According to r²SCAN, a Ta atom occupying a Hf lattice site (Ta<sub>Hf</sub>) (site 1 of 2) in Hf<sub>2</sub>InTe<sub>4</sub> (space group P2/m) (on 1 of 8 sublattice sites) has a cell length a of 6.883 Å, a b lattice parameter of 4.002 Å, a c of 8.619 Å, a mean dopant-site bond length (CN = 6) of 2.868 Å and an atomic volume change ΔΩ/Ω<sub>0</sub> of -0.775 %.

At the r²SCAN level, La2Cu6P3 (space group P31m) shows a cell length a of 7.223 Å and a c of 3.997 Å.

According to r²SCAN, Cu3Nb2O8 (space group P-1) (remark: not the ground state) has a cell length a of 5.184 Å, a b lattice parameter of 5.468 Å and a c of 6.038 Å. In the lab, it shows a = 5.186, b = 5.487, c = 6.018 Å (triclinic, 300 K, neutron powder diffraction, on the paper's own axes).

According to GGA-PBEsol, a P atom occupying a Sb lattice site (P<sub>Sb</sub>) in CuSbSnS<sub>4</sub> (space group Imma) (on 1 of 4 sublattice sites) has a cell length a of 7.385 Å, a b lattice parameter of 7.563 Å, a c of 10.39 Å, a mean dopant-site bond length (CN = 6) of 2.518 Å and an atomic volume change ΔΩ/Ω<sub>0</sub> of -2.656 %.

At the r²SCAN level, W<sub>6</sub>PtAl (space group Pm-3) shows a cell length a of 4.995 Å, a density of 17.65 g/cm^3, an average distance from each atom to its closest neighbor of 2.545 Å and an average distance between W and its 14 nearest neighbours of 2.903 Å.

At the r²SCAN level, Pb<sub>7</sub>S<sub>2</sub>Te<sub>5</sub> (space group P-1) shows a cell length a of 4.508 Å, a b lattice parameter of 10.07 Å and a c of 11.04 Å.

At the r²SCAN level, Cs<sub>2</sub>KZrOF<sub>5</sub> (space group I4mm) shows a cell length a of 6.555 Å and a c of 9.344 Å.

At the r²SCAN level, Sn3Si4Ge7 (space group Imm2) shows a cell length a of 4.084 Å, a b lattice parameter of 4.084 Å and a c of 40.75 Å.